Simulation summary

[r2SCAN meta-GGA] AlAu6Pd2 [C2/m]: volume per atom = 16.5 Å³/atom
[r2SCAN meta-GGA] Pb5Se2Te3 [R-3m], (11-20) surface, 4.5 Å film: VBM depth below vacuum = 4.90 eV
[SCAN+rVV10] monoclinic BaBiO3 [C2/m] (remark: doubtful: the result may owe much to the strain of another method's geometry): calculated Eg = 0.38 eV
[r²SCAN+D3(BJ)+SOC] SrBiAs [Cmcm], (001) surface, 8.7 Å film (remark: doubtful: the cells may differ in a second way, such as a distortion that only some of them made, so their differences needn't come from the stated change): E_vac − EF = 3.38 eV
[r2SCAN meta-GGA] InMg4Pd3 [P4/mmm], neutral In-on-Pd antisite (site 1 of 3), 32-atom cell: average outward movement of the atoms coordinating the defect site = 0.139 Å, maximum change in position of a host atom = 0.139 Å
[DFT (PBEsol)] Hf2Co7NiGa6 [Fmm2]: E_f = -0.43 eV atom⁻¹
[r²SCAN+SOC] Cu2Ga3Sc3 [Cmcm], Lu substituting for Sc (next to 4 Cu, 7 Ga and 4 Sc), 1 in 18 (remark: doubtful: it includes the strain energy of another functional's geometry): substitutional energy = 0.02 eV
[PET-OMat-S (machine-learned potential)] Ni5Pt3Si4 [I-42m]: polycrystalline shear modulus in the Voigt-Reuss-Hill approximation = 46.58 GPa, isotropic Young's modulus in the Voigt–Reuss–Hill (VRH) scheme = 129.2 GPa, Γ-point frequency of the computational cell's topmost phonon branch = 406.4 cm^-1, Poisson's ratio νH in the Hill approximation = 0.387, polycrystalline longitudinal sound velocity = 5.031 km s⁻¹, polycrystalline shear wave velocity = 2.161 km s⁻¹
[LAK] Pb6Se5Te [C2/m], neutral Se-on-Pb antisite (site 1 of 2), 36-atom cell, from the pure elements (remark: doubtful: it includes the strain energy of another functional's geometry): defect formation energy = 2.35 eV
[r2SCAN meta-GGA] Ba2Cu3MgSb4 [C222], Li substituting for Cu (4-fold site), 1 in 9: electronic DOS in a window of about ±0.4 eV centered on the Fermi energy = 0.129 states/eV per atom
[DFT (PBEsol)] Ge6Na [Cmcm]: volume per atom = 22.1 Å³/atom
[HSE06 hybrid DFT] (101) Ir4Nb5Pd surface [P4/mmm], 8.4 Å film (remark: doubtful: it includes the strain energy of another functional's geometry): γ_surf = 2.82 J/m^2
[HSE06 hybrid DFT] In4Ga3P3Sb4 [P1]: calculated max. energy gap near EF = 0.580 eV, calculated highest occupied to lowest unoccupied eigenvalue gap = 0.580 eV
[optB86b-vdW] Au3GeSn4Sr2 [P-4m2], neutral Au self-interstitial, 30-atom cell: electronic DOS in a window of about ±0.4 eV centered on the Fermi energy = 0.340 states/eV per atom
[HSE06 hybrid DFT] (11-20) CoCu2Ni surface [R3m], 7.4 Å film (remark: doubtful): E_vac − EF = 4.23 eV
[DFT (PBEsol)] Al4C5Zr2 [R-3m], Mn substituting for Al (site 1 of 2), 1 in 12: unit-cell parameter a = 3.324 Å, lattice constant c = 40.59 Å, average of the 4 shortest interatomic distances from the doping site = 1.885 Å, per-atom volume change ΔV/V0 = -1.016 %
[PBEsol+D3(BJ)] AlCuMg14 [P-6m2], neutral missing Mg atom (next to 2 Al and 10 Mg), 48-atom cell, from the pure elements (remark: doubtful: it includes the strain energy of another functional's geometry): defect formation energy = 1.22 eV
[BEEF-vdW] BaCoSO [P21/m], Cl substituting for S, 1 in 8: cell spin magnetic moment = 1.002 μ_B, maximum site-projected spin moment = 2.177 μ_B
[PET-OMat-S (machine-learned potential)] Au6CoGa6Ni2 [R3]: E_f = -0.14 eV atom⁻¹
[r2SCAN meta-GGA] γ′-Ni3Al [Pm-3m]: electronic DOS in a window of about ±0.4 eV centered on the Fermi energy = 0.629 states/eV per atom, spin polarization P close to the Fermi level = -50.51 %, maximum site-projected spin moment = 0.329 μ_B [expt.: ordered moment = 0.075 μB (cubic Cu3Au type (L1_2), for Ni, magnetisation)]
[DFT (PBEsol)] (100) Ge2Pd7Sn surface [I4/mmm], 8.0 Å film: γ_surf = 1.44 J/m^2
[DFT (PBEsol)] PbMn2O6 [P-31m] (remark: not the ground state): volume per atom = 10.8 Å³/atom
[HSE06 hybrid DFT] ordered YSc4Al0.5Ga0.5N6 [Cm]: crystallographic density Dx = 4.871 g/cm^3, average nearest-neighbor distance = 2.227 Å, unit-cell parameter a = 31.50 Å, unit-cell parameter b = 3.191 Å, lattice constant c = 5.528 Å, interaxial angle β in the conventional cell = 100.1 °
[optB86b-vdW] Sr3Ca15Bi2Te16 [P1], far pair (remark: doubtful: the moment doesn't fit the electron count, so bands are partly filled on this k-mesh): cell spin magnetic moment = 1.252 μ_B, maximum site-projected spin moment = 0.198 μ_B